DFT results

YCrO4 [I41/amd] by revPBE -> lattice parameter a 7.234 angstrom, lattice parameter c 6.305 angstrom; vs experiment: a = 7.112, c = 6.251 Å (diffraction)
L21 Ru$_{2}$MnGe by vdW-DF2 -> heat of formation -0.11 eV/atom
C40 vanadium disilicide [#181] by SCAN -> cell volume per atom 12.5 Å³ per atom; vs experiment: volume = 12.82 Å³/atom (diffraction)
Ag6 Mo10 O33 [#2], on the r2SCAN+rVV10 structure by DFT-r2SCAN (remark: of the electrons alone, at long wavelengths) -> refraction index 2.28, linear birefringence 0.170
HgTe [F-43m] by DFT-PBE (remark: without LO-TO splitting) -> ω$_{max}$(Γ) 96 cm-1; vs experiment: HgTe (zinc blende, F-43m): highest zone-centre phonon = 116 cm⁻¹ (film, 1.5 K, resonant Raman scattering)
Heusler Cu$_{2}$NiSn by r²SCAN0 -> cell volume per atom 13.4 Å³ per atom; vs experiment: volume = 13.26 Å³/atom (diffraction)
Ag2 I3 O11 V1 [#61] by B3LYP -> heat of formation -0.65 eV/atom
tetragonal caesium superoxide by revTPSS -> heat of formation -0.86 eV/atom; vs experiment: formation enthalpy = -286.2 kJ/mol (single crystal, 298 K)
tetragonal cerium dicarbide [#139] by r²SCAN+D4 -> lattice parameter a 3.797 angstrom, lattice parameter c 6.375 angstrom; vs experiment: a = 3.87, c = 6.48 Å (C11, CaC2 type)
chalcopyrite cadmium germanium diarsenide by rVV10 -> cell volume per atom 26.8 Å³ per atom
hexagonal lithium iodate by PBE0 (remark: of the electrons alone, at long wavelengths) -> refraction index 1.78, linear birefringence 0.127; vs experiment: refractive index = 1.86 (single crystal), size of the birefringence = 0.1406 (α, single crystal, at 1060 nm)
Bi2Mo2O9 [P21/c] by B3LYP -> cell volume per atom 15.8 Å³ per atom; vs experiment: volume = 14.81 Å³/atom (diffraction)
delta-dinickel silicide by optB86b-vdW -> G (polycrystalline average) 62.5 GPa, Young's modulus of a randomly oriented polycrystal 170 GPa, isotropic Poisson's ratio 0.358, elastic tensor component C$_{11}$ 226 GPa, elastic tensor component C$_{12}$ 156 GPa, elastic tensor component C$_{13}$ 149 GPa; vs experiment: Young's modulus = 160.88 GPa
A15 trichromium silicide by r²SCAN+D3 -> G (polycrystalline average) 171 GPa, Young's modulus of a randomly oriented polycrystal 382 GPa, isotropic Poisson's ratio 0.119, elastic tensor component C$_{11}$ 425 GPa, elastic tensor component C$_{12}$ 38.0 GPa, elastic tensor component C$_{13}$ 38.0 GPa; vs experiment: shear modulus = 137 GPa, Young's modulus = 351 GPa, Poisson's ratio = 0.286, C11 = 415.5 GPa (single crystal, ultrasonic wave speeds), C12 = 98.7 GPa
Ni1 Sc1 [#221] by HSEsol -> heat of formation -0.50 eV/atom; vs experiment: formation enthalpy = -89.4 kJ/mol (powder, direct synthesis calorimetry)
Ba1 O11 V6 [#194] by r²SCAN+D4 -> elastic tensor component C$_{33}$ 297 GPa, elastic tensor component C$_{44}$ 98.6 GPa, elastic tensor component C$_{66}$ 91.0 GPa
pyrite-type nickel disulphide [#205] by AM05 -> G (polycrystalline average) 47.4 GPa, Young's modulus of a randomly oriented polycrystal 126 GPa, isotropic Poisson's ratio 0.327, elastic tensor component C$_{11}$ 168 GPa, elastic tensor component C$_{12}$ 97.3 GPa, elastic tensor component C$_{13}$ 97.3 GPa
schafarzikite (FeSb$_{2}$O$_{4}$) by DFT-r2SCAN (remark: in its own antiferromagnetic order) -> net magnetic moment μ 0.00 μB/atom
rhombohedral bismuth(III) iodide by r²SCAN-L -> cell volume per atom 46.1 Å³ per atom; vs experiment: volume = 42.23 Å³/atom (diffraction)
C14 CaMg$_{2}$ by HSEsol -> heat of formation -0.12 eV/atom; vs experiment: formation enthalpy = -39.4 kJ/mol, or -0.136 eV per atom (by acid solution calorimetry)
hcp Co [P63/mmc] by OFR2 -> elastic tensor component C$_{33}$ 458 GPa, elastic tensor component C$_{44}$ 106 GPa, elastic tensor component C$_{66}$ 96.9 GPa; vs experiment: C33 = 358.1 GPa (hcp), C44 = 75.5 GPa (hexagonal, single crystal, adiabatic), C66 = 70.6 GPa (hexagonal, single crystal, 298 K)
magnesium monoxide, on the r2SCAN structure by r²SCAN0 -> calculated electronic band gap 7.88 eV; vs experiment: band gap = 7.7 eV (direct, optical)
SrGa2O4 [P21/c] by B3LYP -> heat of formation -2.45 eV/atom
rock-salt NaBr [Fm-3m], on the r2SCAN+rVV10 structure by mBJ -> calculated electronic band gap 7.01 eV; vs experiment: band gap = 7.5 eV (NaCl structure, approximate value)
In1 Nb1 O6 Sr2 [#14] by DFT (LDA) -> lattice parameter a 5.646 angstrom, b-axis length 5.708 angstrom, lattice parameter c 9.801 angstrom, beta 125.25 deg; vs experiment: a = 5.735, b = 5.742 Å (neutron powder diffraction, on the paper's own axes)
chromous fluoride [#14] by LAK -> calculated minimum direct band gap 1.85 eV
thenardite-type cadmium orthosilicate by vdW-DF3-opt2, Reuss's bound, as under hydrostatic pressure -> K$_{0}$ 115 GPa; vs experiment: bulk modulus = 119.5 GPa (by diffraction, on a single crystal)
diamond-cubic Ge [Fd-3m] by r²SCAN0 -> K$_{0}$ 80 GPa; vs experiment: bulk modulus = 75.8 GPa (diamond cubic)
CeNi2Al3 [P6/mmm] by r²SCAN+D3 -> longitudinal sound velocity 6.19 km s⁻¹, S-wave velocity V$_{S}$ 3.71 km s⁻¹, Debye temperature 486 K
Cd1 I6 Tl4 [#128] by optB86b-vdW -> heat of formation -0.64 eV/atom
ytterbium(II) telluride [#225] by revPBE+D3 -> elastic tensor component C$_{33}$ 131 GPa, elastic tensor component C$_{44}$ 19.4 GPa, elastic tensor component C$_{66}$ 19.4 GPa
C2 Ce1 Ni1 [#38] by r²SCAN+D4 -> lattice parameter a 3.850 angstrom, b-axis length 4.498 angstrom, lattice parameter c 6.032 angstrom; vs experiment: a = 3.875, b = 4.548, c = 6.16 Å (orthorhombic C2 Ce1 Ni1-type, 300 K, Amm2 setting, powder XRD, on the paper's own axes)